First-principles data

Calculations on YB3O6 (space group Ibam, no. 72) with HSE yield a calculated smallest direct gap of 7.18 eV, a bandgap calculated with spin–orbit coupling (SOC) of 6.91 eV, a mass per unit volume of 3.69 g/cm³ and a decomposition energy ΔEd (compound minus competing phases) of 2 meV atom⁻¹.

With r²SCAN, we obtain for YCoGeO5 (space group Pbam, no. 55) an enthalpy of formation of -2.38 eV per atom.

As measured, Gd2O3 (cubic C-type, Ia-3) has a bulk modulus of 118 GPa (Birch-Murnaghan fit with free pressure derivative 13.9, uncertainty 21 GPa, high-pressure XRD). With r²SCAN, we obtain for Gd2O3 (space group R-3m, no. 166) a bulk modulus K of 135 GPa.

Calculations on Ag2TeO3 (space group P2_1/c, no. 14) with r²SCAN yield a calculated smallest direct gap of 2.20 eV.

With r²SCAN, we obtain for CaNbO3 (space group P-1, no. 2) a bulk modulus K of 139 GPa.

When ZnO (P63mc) is measured, the saturation moment per atom is 0.0045 μB (298 K, defect-induced, 480 nm sputtered oxygen-tuned film; thicker films diamagnetic, SQUID magnetometry). With HSE, we obtain for ZnO (space group P6cc, no. 184) a magnetic moment per atom of 0.00 μB/atom.

Calculations on Sr2GeO4 (space group I4/mmm, no. 139) with r2SCAN+rVV10 yield a cell volume per atom of 12.9 A^3/atom.

With r2SCAN+rVV10, we obtain for Ga2AsTe (space group P-3m1) a mass per unit volume of 5.35 g/cm³, a decomposition energy ΔEd (compound minus competing phases) of 35 meV atom⁻¹ and a cohesion energy of 3.29 eV per atom.

When TiO2 (P42/mnm) is measured, the volume is 10.39 Å³/atom (300 K, diffraction). Calculations on TiO2 (space group Pmmm, no. 47) with r²SCAN yield a cell volume per atom of 11.1 A^3/atom.

With r²SCAN, we obtain for the (101) surface of NbFe2Ni8Ga5 (space group P4/mmm) an E_surf of 1.63 J/m^2.

Calculations on ordered Mg0.5Cd0.5Te0.25Se0.75 (space group C2, no. 5) with r2SCAN+rVV10 yield a magnetic moment per atom of 0.00 μB/atom.

Calculations on KNaSrTeI2 (space group Ibam, no. 72) with r2SCAN+rVV10 yield a calculated band gap of 3.10 eV.